Calculated properties

compound & space group & functional & remark & result & observed \\
\hline
pyrite-type manganese ditelluride & Pa-3, cubic & BEEF-vdW & - & lattice parameter along the a axis 6.989 Å & a = 6.952 Å (pyrite type) \\
CaIrO3 & Cmcm & rVV10 & in its own antiferromagnetic order & total magnetic moment per atom 0.00 μ_B/atom & saturation moment per atom 0.008 μB (polycrystal, 5 K, SQUID magnetometry) \\
La3Te4 & I-43d & DFT-LDA & - & formation energy -1.64 eV atom⁻¹ & - \\
gamma-tin(IV) nitride & - & r²SCAN & - & average volume per atom 13.2 Å3/atom & - \\